DFT results

At the r2SCAN+SOC level, CdTiO3 [Pnma] shows a cell volume per atom of 11.0 A^3/atom. Experimentally, CdTiO3 (Pna21) has a volume of 11.03 Å³/atom (diffraction).
According to PBEsol, Rh5Zn4Al [P4/mmm] has a bulk modulus of 203 GPa.
According to PBEsol, intermetallic SrPtGa [P213] has a formation energy from the elements of -0.79 eV per atom.
At the HSE06 level, ordered In0.25Al0.75Sb0.625As0.375 [P3m1] (-1.5% (0001) biaxial strain, out-of-plane dimension fixed) shows a calculated direct gap Eg,dir of 0.407 eV and a median of the optical transition energies of 4.411 eV.
At the HSE06 level, neptunium diarsenide [P4/nmm] shows a density of states within about 0.2 eV of the Fermi energy of 0.256 states/eV per atom, a spin polarization near the Fermi level of 30.84 % and a maximum site-projected spin moment of 2.991 μ_B. As measured, it has an ordered moment of 1.45 μB (ZrSiS type, for Np).
According to BEEF-vdW, Ta3Au5 [P4/mmm] has a formation energy from the elements of 0.12 eV per atom.
According to LDA, Sc2CoSn [P4/mmm] (remark: doubtful) has a magnetic moment per atom of 0.00 μ_B/atom.
According to HSE06+D3(BJ), C18H18Br2N2O2 [P-1] has a calculated E_gap of 4.49 eV.
At the SevenNet-0 (machine-learned potential) level, ordered MgZr0.5Ti0.5O3 [R3] (+3% (11-20) biaxial strain) shows an energy relative to the unstrained structure of 15.47 meV per atom and a mean in-plane stress (negative in compression) of 7.035 GPa.
At the HSE06 level, Zn5CdSnO8 (zinc cadmium tin oxide) [Immm] shows a lowest photon energy hν with α ≥ 10 μm⁻¹ of 4.393 eV, a 589 nm reflectivity of 10.80 %, a RI at 589 nm of 1.979, an optical extinction coefficient at a wavelength of 589 nm of 0.000, a RI at 193 nm of 2.236 and an optical extinction coefficient at a wavelength of 193 nm of 0.499.
At the sX-LDA level, NaLiSc2S4 [P3m1] (-4.5% biaxial strain in the (0001) plane, other dimensions held) shows a calculated E_gap of 1.73 eV.
At the PET-OMAD-S (machine-learned potential) level, Ga2BAs2Sb [P3m1] (remark: without LO-TO splitting) shows a highest-frequency Γ mode without LO–TO splitting of 596 cm⁻¹.
According to v2-sregTM, Pr2Fe2O3Se2 [I4/mmm] (-3% biaxial strain in the (001) plane) has a density of states within about 0.2 eV of the Fermi energy of 0.800 states/eV per atom, a spin polarization near the Fermi level of 74.86 % and a maximum site-projected spin moment of 2.999 μ_B.
According to HSE06, ScHf2N3 [P-3m1] has a calculated E_gap of 0.00 eV.
At the HSE06+D3 level, O1-nickel(IV) oxide (-0.8% uniaxial deformation along [1-100]) shows a calculated E_gap of 2.68 eV.
According to r2SCAN, intermetallic Ba2LiIn7 [P-4m2] has a cell volume per atom of 29.5 A^3/atom.
According to PBEsol, intermetallic MnCo3 [P63/mmc] (+2% (0001) biaxial strain, out-of-plane dimension fixed) has an average nearest-neighbour interatomic distance of 2.414 Å, a shortest center-to-vertex distance in the Mn coordination polyhedron of 2.414 Å and a distance from Mn to its farthest first-shell neighbor of 2.481 Å.
At the r2SCAN+D3(BJ) level, SnMo3S7Te [P3m1] (under +1.5% shear between [1-100] and [0001]) shows an average nearest-neighbour interatomic distance of 2.466 Å, a shortest center-to-vertex distance in the S coordination polyhedron of 2.415 Å and a distance from S to its farthest first-shell neighbor of 2.574 Å.
According to rVV10, Nb2MoReS8 [P3m1] has a calculated E_gap of 0.00 eV.
At the PBEsol level, Cs2BaIrO4 [I-4m2] (remark: not the ground state; doubtful: a reported test of magnetic order or of stability may not show what is said of it) shows a maximum site-projected spin moment of 1.541 μ_B.
At the LDA level, cubic lanthanum iron oxide shows a magnetic moment per atom of 0.55 μ_B/atom. When LaFeO3 (orthorhombic perovskite, Pnma) is measured, the saturation moment per atom is 0.0088 μB (single crystal, in a saturating field, weak ferromagnetic moment of canted antiferromagnet).
At the HSE06 level, M-type lutetium orthotantalate [C2/c] (+1% (001) biaxial strain, out-of-plane dimension fixed) shows an average electron effective mass of 1.39 mₑ.
According to vdW-DF, FeCoPtNi [Pmmm] (+1.5% uniaxial strain along [010]) has a density of states within about 0.2 eV of the Fermi energy of 0.704 states/eV per atom, a ⟨vF⟩ of 3.758 10⁵ m/s, a spin polarization near the Fermi level of -43.48 % and a maximum site-projected spin moment of 2.824 μ_B.
At the vdW-DF-cx level, lithium aluminum diselenide [R3m] shows a formation energy from the elements of -0.99 eV per atom.